Calculated properties

Formula; Symmetry; expt.; Functional; Remark; Result
beta-BeI2; -; -; hybrid DFT (HSE06); it relaxed far from the starting structure; calculated minimum direct band gap 5.22 eV
cotunnite-type SrH2; -; -; PBE0; -; calculated energy band gap 4.86 eV
monoclinic Cu2GeS3; Cc; a = 5.3 Å (on the paper's own axes); DFT (LDA); -; "lattice parameter a 6.320 Å; b 11.007 Å; unit-cell edge length c 6.350 Å; angle between the a and c axes 109.25 degrees"
hexagonal Co3V; P63/mmc, no. 194; Co3V (P6/mmm): volume = 11.21 Å³/atom (diffraction); DFT (r2SCAN); -; atomic volume 10.8 Å^3/atom
rock-salt PrAs; -; formation enthalpy = -73.4 kcal/mol (NaCl structure); OFR2; -; formation energy from the elements -1.66 eV/atom
cubic YbB6; Pm-3m, no. 221; a = 4.146 Å (cubic); vdW-DF2; -; lattice parameter a 4.149 Å
rock-salt NiO; -; C44 = 105 GPa (NaCl-type, 296 K); vdW-DF2; -; "stiffness matrix element C33 280 GPa; stiffness matrix element C44 67.6 GPa; stiffness matrix element C66 67.6 GPa"
AlTa4C3 MAX phase; -; bulk modulus = 260 GPa; vdW-DF-cx; -; bulk modulus K 247 GPa